{"compound": "Ca2CdWO6", "space_group": "R3", "method": "r2SCAN+D3(BJ)-ATM", "V/N [Å³ per atom]": 13}
{"compound": "NbMo2Si6", "space_group": "C222", "system": "biaxially strained by -1% in the (001) plane", "method": "r2SCAN+rVV10", "V/N [Å³ per atom]": 13}
{"compound": "MnInAl", "space_group": "Pmmm", "method": "HSE06 hybrid DFT", "V/N [Å³ per atom]": 21}
{"compound": "TaAgAl", "space_group": "Imma", "method": "r2SCAN meta-GGA", "V/N [Å³ per atom]": 16}
{"compound": "Hg5Zn2Se7", "space_group": "I-4m2", "method": "SG4", "V/N [Å³ per atom]": 27}
{"compound": "HfO2", "space_group": "P4_2/nmc", "method": "MACE-MPA-0 (machine-learned potential)", "V/N [Å³ per atom]": 11, "measured": "HfO2 (P21/c): volume 11.53 Å³/atom (diffraction)"}
{"compound": "NaBa2TaO5", "space_group": "Immm", "method": "r2SCAN meta-GGA", "V/N [Å³ per atom]": 17}
{"compound": "WNb", "space_group": "P4_2/mmc", "method": "PET-OMat-S (machine-learned potential)", "V/N [Å³ per atom]": 17}
{"compound": "NaAg3ZrS4", "space_group": "P-43m", "method": "GGA-PBEsol", "V/N [Å³ per atom]": 24}
{"compound": "Ga4NSbPAs", "space_group": "I-4", "method": "r2SCANh", "V/N [Å³ per atom]": 20}
{"compound": "La2Pt4ZnAg3", "space_group": "C222", "system": "biaxially strained by +2% in the (100) plane", "method": "SevenNet-l3i5 (machine-learned potential)", "V/N [Å³ per atom]": 21}
{"compound": "Ag2Sc2S3Se", "space_group": "C2", "system": "+1% biaxial strain in the (001) plane", "method": "PET-OMAD-S (machine-learned potential)", "V/N [Å³ per atom]": 24}
{"compound": "MgSeO4", "space_group": "I-4", "method": "GGA-PBEsol", "V/N [Å³ per atom]": 19}
{"compound": "La5YAl2C2", "space_group": "I4/mmm", "method": "r2SCAN meta-GGA", "V/N [Å³ per atom]": 28}
{"compound": "Y3Cu2PdIn3", "space_group": "P-62m", "method": "PET-MAD-S 1.6 (machine-learned potential)", "remark": "doubtful: it relaxed to a cell whose proportions differ from the given one's by over 8%", "V/N [Å³ per atom]": 21}
{"compound": "IrPtGe", "space_group": "P-62m", "method": "rev-vdW-DF2", "V/N [Å³ per atom]": 15}